With r²SCAN, we obtain for ScSn3 in Cmcm, orthorhombic a volume of 24.7 Å^3/atom.

Calculations on Zn2SnO4 in R-3, rhombohedral with HSE yield a volume of 13.1 Å^3/atom.

Calculations on HfTa2WPbB4 in Immm, orthorhombic with r²SCAN yield a volume of 13.4 Å^3/atom.

Calculations on In3SnTe3I2 in P3m1, trigonal with r2SCAN+rVV10 yield a volume of 37.4 Å^3/atom.

With r2SCAN+rVV10, we obtain for Se2S in C2, monoclinic a volume of 26.1 Å^3/atom.

With r²SCAN, we obtain for Zr32BC24N7 in Pmmm, orthorhombic a volume of 12.9 Å^3/atom.

Calculations on HoCu4Al in Cmmm, orthorhombic with r²SCAN yield a volume of 14.9 Å^3/atom.

Calculations on PtZr4C2Cl3 in R-3m, rhombohedral with r²SCAN yield a volume of 18.7 Å^3/atom.

Calculations on CuMnO2 in Cmcm, orthorhombic with r2SCAN+U yield a volume of 11.6 Å^3/atom. When CuMnO2 (C2/m) is measured, the volume is 11.38 Å³/atom (diffraction).

Calculations on TaNi4Pb in P4/nmm, tetragonal with r²SCAN yield a volume of 15.3 Å^3/atom.

Calculations on AcTaO4 in Pnma, orthorhombic with HSE yield a volume of 14.6 Å^3/atom.

Calculations on BaCu2O4 in P4/mbm with r2SCAN+U yield a volume of 15.9 Å^3/atom.